Computed values

With vdW-DF-C09, we obtain for the (001) surface plane of Sr2La2O5 (strontium lanthanum oxide) (Cmce) (10.2 Å thick film) (remark: doubtful: it includes the strain energy of another functional's geometry) a surface energy of 1.72 J/m2.
With r2SCAN meta-GGA, we obtain for Ba6ZnHg2In3 (Immm) a density of states within about 0.4 eV of the Fermi level of 0.737 states/eV per atom, a shear modulus (Hill average) of 14.58 GPa, a Young's modulus (Hill average) of 36.55 GPa, a highest zone-centre vibration of the computed cell of 91.81 cm⁻¹, an energy of mixing from Ba2ZnIn and Ba2HgIn in the Fm-3m structure of -0.070 meV/atom and a Poisson's ratio (Hill average) of 0.254.
With DFT (PBEsol), we obtain for the intermetallic SrPd2Al(010) surface (Pmmn) (10.3 Å thick film) a surface energy of 1.22 J/m2.
Experiment gives GaSe (P63mc) a band gap of 2.3 eV (film, 3 layers, 77 K, scanning tunnelling spectroscopy). Calculations on δ-GaSe (P63mc) with N12 yield a calculated widest gap near the Fermi level of 0.950 eV and a calculated gap between filled and empty levels of 0.950 eV.